First-principles data

rhombohedral potassium niobate by BLYP → volume 13.9 Å^3/atom; vs measured: KNbO3 (P4mm): volume = 12.98 Å³/atom (diffraction)
NbRhCu4 in F-43m, at p = 9 GPa by DFT-LDA → density of states N(E) averaged over approximately E_F ± 0.2 eV 0.303 states/eV per atom